When rhombohedral VSnO$_{2}$ [R$\bar{3}$m, rhombohedral] is calculated with mBEEF, the magnetization M is 0.48 μ_B/atom.

We ran r²SCAN on tetragonal Co$_{4}$AgRu$_{5}$ [P4/mmm, tetragonal] (lattice parameters set to Co$_{4}$AgAl$_{5}$ values) and found that its magnetization M is 1.25 μ_B/atom.

We ran r²SCAN on PdNi4Ag [F-43m] (on the lattice of PdCu4Ag) (remark: doubtful) and found that its magnetization M is 0.45 μ_B/atom.

When monoclinic Fe$_{3}$Au$_{5}$ [P2/m, monoclinic] is calculated with BEEF-vdW (remark: not the ground state), the magnetization M is 0.00 μ_B/atom.

When trigonal Co$_{4}$Pd$_{3}$Ni$_{3}$ [P3m1, trigonal] is calculated with vdW-DF2, the magnetization M is 0.97 μ_B/atom.

When monoclinic GdSiO [C2/m, monoclinic] is calculated with HSE06, the magnetization M is 0.00 μ_B/atom.

When tetragonal UCu$_{2}$Ge$_{2}$ [P4/nmm, tetragonal] is calculated with rev-vdW-DF2, the magnetization M is 0.45 μ_B/atom. Measurements on UCu2Ge2 (I4/mmm) find a saturation moment per atom of 0.348 μB (single crystal, 2 K, SQUID magnetometry).

We ran LDA on MnCo3Fe2Ni2 [P-4m2] (remark: not the ground state; doubtful) and found that its magnetization M is 0.85 μ_B/atom.

We ran HSE03 on tetragonal YFeC$_{2}$ [P4/nmm, tetragonal] (lattice parameters set to LuFeC$_{2}$ values) and found that its magnetization M is 0.39 μ_B/atom.

We ran HSE06 on trigonal InMnGaCl$_{6}$ [P312, trigonal] (ferromagnetically ordered) and found that its magnetization M is 0.56 μ_B/atom.

When Ca2FePbO6 [I4/m] (on the lattice of Sr2FePbO6) is calculated with PBEsol, the magnetization M is 0.31 μ_B/atom.

We ran HSE06 on Fe3Co4Sn2 [P-3m1] and found that its magnetization M is 1.80 μ_B/atom.

We ran PBEsol on a freestanding sheet of CrBiS$_{4}$ and found that its magnetization M is 0.34 μ_B/atom.

We ran r²SCAN+D3(BJ) on rhombohedral Hf$_{2}$VS$_{6}$ [R$\bar{3}$, rhombohedral] ((0001) biaxial strain, ε = +1.5%) and found that its magnetization M is 0.11 μ_B/atom.

When MnFe3 [Pmmn] is calculated with mTASK, the magnetization M is 2.93 μ_B/atom.

We ran PBEsol on tetragonal FeBiO$_{4}$ [I4$_{1}$/a, tetragonal] (at 6 gigapascals) and found that its magnetization M is 0.50 μ_B/atom.

We ran r²SCAN on Fe4Pt6CoNi [P4/mmm] (at 8 GPa) and found that its magnetization M is 1.47 μ_B/atom.

When hcp Ni [P6$_{3}$/mmc, hexagonal] ((10$\bar{1}$0) biaxial strain, ε = -3%) is calculated with LDA, the magnetization M is 0.57 μ_B/atom. When unstrained Ni (Fm-3m) is measured, the saturation moment per atom is 0.6 μB (bulk value).

We ran PBEsol on CrAs2 [Pnnm] (spins parallel) and found that its magnetization M is 0.67 μ_B/atom.

We ran BEEF-vdW on monoclinic La$_{2}$Mn$_{2}$Al$_{2}$C [C2/m, monoclinic] (ferromagnetically ordered) and found that its magnetization M is 0.43 μ_B/atom.

We ran GAM on L12 Mn$_{3}$Ge [Pm$\bar{3}$m, cubic] ((111)-plane biaxial strain: +1.6%, cell clamped out of plane) and found that its magnetization M is 2.83 μ_B/atom. In the lab, unstrained Mn3Ge (D0_22, I4/mmm) shows a saturation moment per atom of 0.23 μB (298 K, composition Mn3.4Ge).

We ran PBEsol on monoclinic CoNi$_{5}$ [P2/m, monoclinic] ((100) biaxial strain, ε = +0.5%) and found that its magnetization M is 0.79 μ_B/atom.

We ran LDA on Co4Pt5Zn [P4/mmm] and found that its magnetization M is 0.85 μ_B/atom.

We ran MS-B86bl on orthorhombic ordered MoIn$_{0.5}$Ga$_{0.5}$O$_{4}$ [Imm2, orthorhombic] (+4.5% [001]/[010] shear strain) and found that its magnetization M is 0.17 μ_B/atom.

When trigonal MgMnBr$_{6}$ [P312, trigonal] is calculated with mTASK, the magnetization M is 0.37 μ_B/atom.

When orthorhombic FeAg$_{3}$F$_{7}$ [Cmmm, orthorhombic] is calculated with HSE06, the magnetization M is 0.36 μ_B/atom.

When tetragonal VCo$_{2}$Ga [P4/mmm, tetragonal] (P4/mmm chemical order, 33% hetero-pairs) is calculated with PBEsol, the magnetization M is 0.52 μ_B/atom. Experiment gives VCo2Ga (L2_1 Heusler, Fm-3m) a saturation moment per atom of 0.48 μB.

We ran SCAN+rVV10 on trigonal KAgMnCl$_{6}$ [P312, trigonal] and found that its magnetization M is 0.33 μ_B/atom.

When AlB2-type CrB$_{2}$ ((0001) biaxial strain, ε = +3%) is calculated with LDA (VWN), the magnetization M is 0.00 μ_B/atom.

We ran WC on bcc Fe [Im$\bar{3}$m, cubic] (parallel spin configuration) and found that its magnetization M is 2.10 μ_B/atom. When Fe (Im-3m) is measured, the saturation moment per atom is 2.218 μB (0 K).

We ran HSE06 on HfTaV2O6 [R3] and found that its magnetization M is 0.10 μ_B/atom.

We ran PBEsol on rhombohedral RuCo$_{4}$NiGa$_{2}$ [R$\bar{3}$m, rhombohedral] (lattice parameters set to RuCo$_{4}$NiAl$_{2}$ values) and found that its magnetization M is 0.85 μ_B/atom.